Computed values

| crystal | symmetry | case | functional | calculated largest energy gap near the Fermi level [eV] | calculated occupied-unoccupied gap [eV] | lab value |
|---|---|---|---|---|---|---|
| In₂Ga₂GeO₈ | P1 | - | HSE06@PBE | 3.093 | 3.093 | - |
| BaSrGa4Te8 | C2 | neutral Te vacancy (site 2 of 4), 28-atom cell | HSE06@PBE | 0.913 | 0.913 | - |
| ScGaAl₂O₆ | R3 | V(Ga)× defect, simulation box of 40 atoms | DFT-LDA | 4.379 | 0.000 | - |
| CdHg3I8 | P-42m | - | DFT-LDA | 1.044 | 1.044 | - |
| ordered W₀.₅Mo₀.₅Te₂ | P6̄m2 | V(Te)× defect (next to 3 Mo), simulation box of 24 atoms | HSEsol | 0.515 | 0.515 | - |
| Sb₂SeTe₂ | - | S(Se) defect in a sheet, 1/7 substitution | hybrid DFT (HSE06) | 1.222 | 1.222 | - |
| ordered In₀.₇₅Ga₀.₂₅Te₀.₅Se₀.₅ | P3m1 | Se(Te)× defect (next to 3 In), simulation box of 32 atoms | HSE06@PBE | 0.694 | 0.694 | - |
| ordered Mo₀.₅W₀.₅S₂ | P6̄m2 | biaxially strained by -1% in the (0001) plane | PBE0 | 2.313 | 2.313 | unstrained Mo0.5W0.5S2 (alloy, P63/mmc): band gap = 1.4 eV (photoluminescence at ambient conditions) |